First-principles data

According to r²SCAN, Ag2KInF6 (Fm-3m, cubic) has a ρ_calc of 4.568 g cm⁻³, a mean NN distance of 2.307 Å, a unit cell dimension a of 8.893 Å and a mean bond length between the Ag site and its 12 nearest neighbours of 3.149 Å.

According to bond-order (force field), Cd2ZnTe3 (Cmc21) (-1% biaxial strain in the (010) plane) has a V/N of 31.3 Å3/atom.

According to HSE06@PBE, MgZn2S2Se (Imm2, orthorhombic) has a calculated lowest direct bandgap of 3.151 eV.

At the DFT-LDA level, AlGaN2 (P3m1) shows a modulus of rigidity (Hill average) of 117.1 GPa, a Young's modulus E in the Hill approximation of 295.7 GPa, an elastic constant C11 of 380.8 GPa, an elastic constant C12 of 141.7 GPa and an elastic constant C13 of 104.7 GPa.

At the GFN1-xTB (tight binding) level, 4H-Ge (P63/mmc) (-3% biaxial strain in the (10-10) plane) shows a V/N of 23.6 Å3/atom. In the lab, unstrained Ge (Fd-3m) shows a volume of 22.63 Å³/atom (298 K, diffraction).

At the GGA-PBEsol level, CaMgOS (R3m, rhombohedral) shows a direction-averaged hole mass mh (harmonic mean) of 0.583 m0.

At the GGA-PBE level, Si8GeCSn6 (Cm, monoclinic) (uniaxial strain ∥ [001]: +1.6%) shows a longest C–neighbour distance in the first coordination sphere of 2.353 Å and a mean lateral strain ε_lat of -0.535 %.

At the r2SCAN+rVV10 level, ordered Zr0.25Ti0.75SSe (P3m1, trigonal) shows a density of states within about 0.4 eV of the Fermi energy of 0.197 states/eV per atom.

According to AM05, Al2NP (P3m1, trigonal) (remark: doubtful) has an elastic constant C44 of 49.89 GPa, a Poisson's ratio (Voigt–Reuss–Hill average) of 0.293, a theoretical Vickers hardness (Hv, empirical model) of 8.418 GPa, an aggregate compressional wave velocity VP of 8.320 km/s, a transverse sound velocity vt of the polycrystalline aggregate of 4.504 km/s and a Debye temperature ΘD from the average sound velocity of 607.5 K.

At the GGA-PBEsol level, InAl5N5As (P3m1, trigonal) shows a unit cell dimension a of 3.239 Å, a length of lattice vector c of 16.90 Å, a ρ_calc of 4.268 g cm⁻³ and a mean NN distance of 1.942 Å.

At the GGA-PBEsol level, TiHfGe2 (P-6m2) (remark: without LO-TO splitting) shows a highest phonon wavenumber at q = 0 (without LO–TO splitting) of 310 1/cm.

At the GGA-PBE level, Co2NiSi6 (I4/mmm, tetragonal) (+1% isotropic strain within the (001) plane) shows a density of states within about 0.2 eV of the Fermi energy of 0.248 states/eV per atom.